{"formula": "hcp Hf", "sg": "P63/mmc", "measured": "density 13.36 g/cm³ (293 K), a = 3.2 Å (hexagonal)", "xc": "GGA-PBEsol", "mass density [g/cm^3]": 13.72, "average nearest-neighbor distance [Å]": 3.094, "length of lattice vector a [Å]": 3.159, "cell length c [Å]": 4.998, "mean distance d_avg of the 12 nearest atoms from the Hf site [Å]": 3.126}
{"formula": "monoclinic ScAlN₂", "sg": "C2/m", "xc": "LDA", "theoretical energy band gap [eV]": 1.35}
{"formula": "antifluorite Rb₂Te", "sg": "Fm3̄m", "case": "[001] axis strained uniaxially by -3%", "xc": "GGA-PBEsol", "Voigt–Reuss–Hill shear modulus [GPa]": 5.68, "VRH-averaged elastic modulus E [GPa]": 14.95, "energy relative to the unstrained structure [meV per atom]": 2.266, "applied uniaxial stress (σ > 0 for tension) [GPa]": -0.478, "Poisson's ratio (Hill)": 0.315}
{"formula": "A15 V₃Ir", "xc": "BLYP", "formation energy per atom [eV/atom]": -0.51}
{"formula": "wurtzite BP", "sg": "P63mc", "case": "+1% biaxial strain in the (0001) plane", "xc": "GGA-PBE", "energy relative to the unstrained structure [meV per atom]": 3.178, "mean biaxial stress (tension positive) [GPa]": 4.379}
{"formula": "W", "sg": "Im-3m", "measured": "volume 15.85 Å³/atom (298 K, diffraction)", "xc": "r²SCAN", "mean atomic volume [Å^3/atom]": 15.9}
{"formula": "trigonal SrAlGeH", "sg": "P3m1", "xc": "LDA", "mean atomic volume [Å^3/atom]": 18.2}
{"formula": "Na2Te", "sg": "Fm-3m", "case": "-2.4% biaxial strain in the (001) plane, other dimensions held", "xc": "GLLB-SC", "orientationally averaged effective hole mass (harmonic average) [m₀]": 0.818}
{"formula": "Ba2CuO2Cl", "sg": "R-3m", "xc": "GLLB-SC", "theoretical energy band gap [eV]": 5.03}
{"formula": "tetragonal BeSO₄", "sg": "I4̄", "xc": "GGA-PBEsol", "Voigt–Reuss–Hill shear modulus [GPa]": 33.32, "VRH-averaged elastic modulus E [GPa]": 74.03, "elastic constant C11 [GPa]": 80.99, "elastic constant C12 [GPa]": -22.34, "elastic constant C13 [GPa]": 24.92}
{"formula": "AlB2-type TiB2", "sg": "P6/mmm", "case": "-2.4% uniaxial strain along [1-100]", "xc": "r²SCAN", "density of states within about 0.2 eV of the Fermi energy [states/eV per atom]": 0.121, "direction-averaged Drude plasma frequency [eV]": 3.814, "product of resistivity and electron mean free path, averaged over directions [10⁻¹⁶ Ω m²]": 22.80, "energy relative to the unstrained structure [meV per atom]": 10.49, "applied uniaxial stress (σ > 0 for tension) [GPa]": -16.66}
{"formula": "hexagonal LaHg₂", "sg": "P6/mmm", "xc": "GGA-PBEsol", "remark": "without LO-TO splitting", "highest phonon wavenumber at q = 0 (without LO–TO splitting) [1/cm]": 119}